Crystal & Symmetry & Case & Theory & Volume [Å³ per atom] & experimental value \\
\hline
TaMn3Pd12 & P4/mmm & - & DFT-PBEsol & 14.5 & - \\
rhombohedral perovskite LaCuO$_3$ & - & -2% axial strain in the [0001] direction & DFT-PBEsol & 11.2 & unstrained LaCuO3 (R-3c): volume 11.54 Å³/atom (diffraction) \\